Calculated properties

crystal	symmetry	system	experiment	theory	bulk modulus [GPa]
ordered LiTa0.5Nb0.5O3	R-3	-	-	MACE-MPA-0+D3(BJ) (machine-learned potential)	147
CCrTaW	P3m1	-	-	MACE-MPA-0 (machine-learned potential)	207
PdPt3	Pm-3m	-	-	EAM (force field)	284
Y2InN3	P-3m1	on the lattice of Sc2InN3	-	PET-MAD-S 1.6 (machine-learned potential)	319
MnZnTe2	P-6m2	-	-	MACE-MPA-0 (machine-learned potential)	39
rock-salt BN	-	-	BN (zinc blende, F-43m): bulk modulus 400 GPa (300 K, adiabatic, derived from elastic constants)	DFT (PBEsol)	401
ordered K0.5Na0.5TaO3	P4/mmm	-	-	DFT (PBEsol)	205
ordered AlAs0.5Sb0.5	P-4m2	keeping the Ga2AsSb lattice	-	PET-MAD-S 1.6 (machine-learned potential)	61
Al3Ga4P7	R3m	-	-	GFN1-xTB (tight binding)	69
Ga2AlAsSb2	P3m1	-	-	DFT (LDA)	60
PtNiGeSi	P21/m	-	-	PET-OMat-S (machine-learned potential)	142
In2GaAl3Sb6	P3m1	-	-	PET-OMat-S (machine-learned potential)	44
Cd4Mg3O7	R3m	-	-	MACE-MPA-0 (machine-learned potential)	91
gamma′-AlPt3	-	-	-	MACE-MPA-0 (machine-learned potential)	234
SrPbHf2O6	Fm-3m	-	-	SevenNet-l3i5 (machine-learned potential)	164
Co2PdPt	C2/m	-	-	MACE-MPA-0 (machine-learned potential)	194
ordered Mg0.5Zn0.5Se	Pmc21	-	-	MACE-MPA-0 (machine-learned potential)	49
ordered Ge0.5Si0.5C	R3m	-	-	DFT (PBE)	191
Bi2SbScTe6	R3m	-	-	PET-MAD-S 1.6+D3(BJ) (machine-learned potential)	31
K2MgO2	Immm	-	-	MACE-MPA-0 (machine-learned potential)	33
BaO3Ti	Pm-3m	keeping the PbTiO3 lattice	unstrained BaO3Ti (cubic perovskite, Pm-3m): bulk modulus 200 GPa	MACE-MPA-0 (machine-learned potential)	208
cubic perovskite CdCl3Cs	-	-	-	DFT (PBEsol)	36
Mg4MnO5	I4/mmm	-	-	rigid-ion Morse (force field)	158
In2TeSe	R3m	-	-	PET-OMat-S+D3(BJ) (machine-learned potential)	26
hcp Re	P63/mmc	-	bulk modulus 372 GPa (hcp, earlier compression experiment)	DFT (r2SCAN)	390
HfCo3P2	P6/mmm	-	-	MACE-MPA-0 (machine-learned potential)	230
B2 CuSc	-	-	-	PET-OMAD-S (machine-learned potential)	90
S8VW3	Pmm2	-	-	GFN1-xTB (tight binding)	56
ordered Mg0.2Cd0.2Zn0.6O	R3m	-	-	MACE-MPA-0+D3(BJ) (machine-learned potential)	119
Al4C4Th	I4/m	-	-	DFT (PBEsol)	170
InNSbTl	P3m1	-	-	PET-OMat-S (machine-learned potential)	40
Na3PSe3	P213	-	-	PET-OMAD-S (machine-learned potential)	20